Computed values

PBEsol run on HfRhCoAl [No. 99] (remark: without LO-TO splitting) finished: highest zone-center phonon = 353 cm-1
PBEsol run on YP6 [No. 221] (remark: without LO-TO splitting) finished: highest zone-center phonon = 495 cm-1
EAM (force field) run on TaW2Ti [No. 47] (remark: without LO-TO splitting) finished: highest zone-center phonon = 282 cm-1
r2SCAN run on Ta2MoCN2 [Amm2] (remark: without LO-TO splitting) finished: highest zone-center phonon = 763 cm-1
SevenNet-0 (machine-learned potential) run on ScAl2N3 [No. 119] (remark: without LO-TO splitting) finished: highest zone-center phonon = 720 cm-1
PBEsol run on Ta3NbC4 [Cmmm] (remark: without LO-TO splitting) finished: highest zone-center phonon = 683 cm-1
PBEsol run on AlBNP [No. 156], under biaxial strain of +1.6% in the (0001) plane (remark: without LO-TO splitting) finished: highest zone-center phonon = 842 cm-1
PET-OMAD-S (machine-learned potential) run on BaCu2Se2 [No. 139] (remark: without LO-TO splitting) finished: highest zone-center phonon = 175 cm-1
PET-OMat-S (machine-learned potential) run on V2CN [No. 187] (remark: without LO-TO splitting) finished: highest zone-center phonon = 694 cm-1
PBEsol run on half-Heusler ScPdSb [No. 216] (remark: without LO-TO splitting) finished: highest zone-center phonon = 219 cm-1
PET-MAD-S 1.6 (machine-learned potential) run on TiAgAl2 [No. 187] (remark: without LO-TO splitting) finished: highest zone-center phonon = 331 cm-1
rSCAN run on rock-salt RbBr [No. 225], P = 3 GPa (remark: without LO-TO splitting) finished: highest zone-center phonon = 121 cm-1 [experiment: RbBr (Fm-3m): highest zone-centre phonon = 88 cm⁻¹ (film, far-infrared transmission)]
PBEsol run on VZn3 [Pm-3m] (remark: without LO-TO splitting) finished: highest zone-center phonon = 277 cm-1
PBEsol run on alpha-Mg3Sb2 (remark: without LO-TO splitting) finished: highest zone-center phonon = 246 cm-1
MACE-MPA-0 (machine-learned potential) run on B1 ScS, P = 8 GPa (remark: without LO-TO splitting) finished: highest zone-center phonon = 331 cm-1
PBEsol run on TiVMoC2 [No. 160] (remark: without LO-TO splitting) finished: highest zone-center phonon = 691 cm-1